{"compound": "Be₂Zn₂STe₃", "space_group": "Pmm2", "system": "at 2 GPa", "method": "GGA-PBEsol", "mean electron effective mass [electron masses]": 0.37}
{"compound": "MgPb₂ZnSe₄", "space_group": "I4̄", "method": "r²SCAN", "calculated smallest direct gap [eV]": 1.873}
{"compound": "NbSe₂", "space_group": "P6₃/mmc", "system": "-1.5% uniaxial strain along [1-100]", "expt.": "unstrained NbSe2 (P-6m2): band gap 0 eV (a metal, no gap)", "method": "rev-vdW-DF2", "calculated band gap [eV]": 0.00}
{"compound": "moissanite-6H (SiC)", "expt.": "hole mass 1 m_e (6H, p-type, Hall measurements)", "method": "optB88-vdW", "hole mass (harmonic mean over directions) [m_e]": 0.647}